When tetragonal ordered PbMo0.5W0.5O4 [I-4] is calculated with r²SCAN, the volume is 15.0 Å³ per atom. When cubic CaSO4 [F-43m] is calculated with GGA-PBEsol, the volume is 25.3 Å³ per atom. Experimentally, CaSO4 (Cmcm) has a volume of 12.63 Å³/atom (diffraction). When AlIn2NP2 [Pm] is calculated with MACE-MPA-0 (machine-learned potential), the volume is 20.0 Å³ per atom. When monoclinic CdZn5S4Se2 [Cm] is calculated with Stillinger-Weber (force field), the volume is 21.7 Å³ per atom. When GaAlO3 [Pmn21] is calculated with MACE-MPA-0 (machine-learned potential), the volume is 14.9 Å³ per atom. We ran GGA-PBEsol on monoclinic ordered Sn0.5Si0.5O2 [Pc] and found that its volume is 17.3 Å³ per atom. When orthorhombic CrNb2CN2 [Imm2] is calculated with GGA-PBEsol, the volume is 10.0 Å³ per atom. When trigonal HgZn2Te3 [P3m1] is calculated with Stillinger-Weber (force field), the volume is 30.0 Å³ per atom. When Sb4S3Te3 [Cm] is calculated with PBE+D3(BJ), the volume is 27.7 Å³ per atom. We ran MACE-MPA-0 (machine-learned potential) on alpha-Fe and found that its volume is 11.9 Å³ per atom. When it is measured, the volume is 11.84 Å³/atom (diffraction). We ran GGA-PBE on tetragonal ordered BaZr0.5Hf0.5O3 [P4/mmm] and found that its volume is 15.0 Å³ per atom. When monoclinic Mn2VPO7 [Cm] is calculated with PBE+U, the volume is 12.6 Å³ per atom. When Cd4HgTe3Se2 [Imm2] is calculated with r²SCAN, the volume is 32.7 Å³ per atom. When Mg6CdHgF16 [C2/m] is calculated with r²SCAN, the volume is 12.0 Å³ per atom. We ran MACE-MPA-0+D3(BJ) (machine-learned potential) on monoclinic Ga6As2Sb3P [Cm] and found that its volume is 25.2 Å³ per atom. We ran SevenNet-0 (machine-learned potential) on rhombohedral CaAlBSnO6 [R3] and found that its volume is 12.3 Å³ per atom. We ran GGA-PBEsol on rhombohedral NiAl [R-3m] and found that its volume is 12.2 Å³ per atom. As measured, NiAl (Pm-3m) has a volume of 11.96 Å³/atom (diffraction). We ran GGA-PBEsol on monoclinic In6PAs5 [Pm] and found that its volume is 27.8 Å³ per atom. We ran MACE-MPA-0 (machine-learned potential) on monoclinic ordered In0.75Ga0.25P0.25As0.5Sb0.25 [Pm] and found that its volume is 28.7 Å³ per atom. We ran MACE-MPA-0 (machine-learned potential) on rhombohedral ZnSc2O4 [R3m] and found that its volume is 12.2 Å³ per atom. When ZrSeTe [P3m1] is calculated with PBE+D3(BJ), the volume is 26.5 Å³ per atom. When trigonal Cd3S2Se [P3m1] is calculated with GGA-PBE, the volume is 27.3 Å³ per atom. We ran r²SCAN on monoclinic HgMg4ZnS4Se2 [Cm] and found that its volume is 23.8 Å³ per atom. When monoclinic MoCrO5S [Pm] is calculated with r2SCAN+rVV10, the volume is 16.7 Å³ per atom.